Simulation summary

compound	symmetry	system	functional	result	expt.
Co16SnSi15	Fm-3m	-	r2SCAN	largest atomic magnetic moment 0.96 Bohr magnetons; magnetization 0.48 T; abs((N_↑ − N_↓)/(N_↑ + N_↓)) at EF 51 %; lowest energy among non-FM spin configurations, referenced to FM 13 meV per magnetic atom	-
VCaSi2O6	C2/c, no. 15	-	r2SCAN+U	average volume per atom 11.3 Å^3/atom	-
Zn2MgSe3	Cc, no. 9	-	derived from HSE06, and from the study of doping limits (r2SCAN, against HSE06's band edges)	Fermi energy range ΔEF between the two doping limits 3.05 eV	-
Sc31LaSr16O64	Cm, no. 8	-	r2SCAN	average volume per atom 12.7 Å^3/atom	-
NiFe4	Fmmm, no. 69	-	r2SCAN	incompressibility 181 GPa	Fe0.8Ni0.2 (alloy, ε (hcp), P63/mmc): bulk modulus 171.8 GPa (high-pressure phase, extrapolated to zero pressure, diamond-anvil XRD)
(11-20)-oriented PbCs4Cl6 surface	R-3c, no. 167	-	the study of adsorption in HSE06+D4 (starting from r2SCAN+rVV10's structures)	energy of adsorption of CO from the D4-corrected HSE06 hybrid functional -0.19 eV	-
Sb (antimony)	Fm-3m, no. 225	NSP calculation	r2SCAN	average volume per atom 27.2 Å^3/atom	Sb (Fm-3m): volume 24.49 Å³/atom (diffraction)
(10-10)-oriented BePd6Sb2 surface	P-62m, no. 189	sites: 1	RPA, on RPBE's structures	adsorption energy ΔE_ads of H at the random-phase approximation (RPA) level -0.32 eV; adsorption energy ΔE_ads of S at the random-phase approximation (RPA) level -1.10 eV; ΔΔE_ads(H − S) at the RPA level 0.77 eV	-
(130)-oriented Ta4N5 surface	I4/m, no. 87	-	PBEsol	vacuum work function 3.32 eV	-
hexagonal close-packed titanium	-	-	r2SCAN	G 54 GPa; Young's modulus (Y) 139 GPa	shear modulus 45.6 GPa (α), Young's modulus 116 GPa (ultrasonic pulse-echo)
LaAg2Bi2	Cmcm	-	r2SCAN+rVV10	G 30 GPa; Young's modulus (Y) 78 GPa	-
InO(OH)	Pmn21	-	HSE06+D3	calculated lowest direct bandgap 3.71 eV; bandgap calculated with spin–orbit coupling (SOC) 3.71 eV; density 6.26 g/cm³; energy above the convex hull of competing phases -4 meV atom⁻¹	optical gap 3.7 eV (at an unstated temperature, by diffuse reflectance, on a powder), density 6.25 g/cm³ (X-ray density)
CrW3	Fm-3m, no. 225	-	r2SCAN	net magnetic moment μ 0.06 μB per atom	-
Rb2SbBr5	Pnma	-	r2SCAN+rVV10	average volume per atom 35.8 Å^3/atom	-
In7Zn8ScP8S8	R3m, no. 160	-	B3LYP	density 4.04 g/cm³; energy above the convex hull of competing phases 78 meV atom⁻¹	-
Al2CdPt	Cmcm, no. 63	-	r2SCAN	net magnetic moment μ 0.00 μB per atom	-
CdHg2SeS2	Cmc2_1, no. 36	-	r2SCAN+rVV10	net magnetic moment μ 0.00 μB per atom	-
Bi4Cu3La3	I-43d, no. 220	-	r2SCAN+rVV10	enthalpy of formation -0.78 eV/atom	-
Be16Te7SeS8	I-4, no. 82	-	r2SCANh	average volume per atom 17.8 Å^3/atom	-
vacancy-ordered double perovskite Rb2PdBr6	Fm-3m	-	HSE06	calculated lowest direct bandgap 1.33 eV	-
Al7GaN8	Cm, no. 8	-	HSE06	electron Fermi-surface complexity factor calculated with the HSE06 hybrid functional 1; HSE06 conduction-band effective mass in the light-mass direction 0.30 m0; HSE06 electron effective mass along the heaviest direction 0.31 m0; HSE06 minimum direct CB1–CB2 splitting near the CBM 0.91 eV; assured electron Fermi-surface complexity factor Nv*K* at the HSE06 level 1; assured electron density-of-states effective mass (HSE06) 0.30 m0	-
TaSn4Hg3Ag8Se16	P1, no. 1	-	r2SCAN+rVV10	largest atomic magnetic moment 0.22 Bohr magnetons; magnetization 0.00 T; lowest energy among non-FM spin configurations, referenced to FM -7 meV per magnetic atom	-
SnAl4C4	P6_3mc, no. 186	-	r2SCAN	average volume per atom 12.5 Å^3/atom	-
AlTlI4	P2_1/c, no. 14	-	r2SCAN+rVV10	G 5 GPa; Young's modulus (Y) 12 GPa	-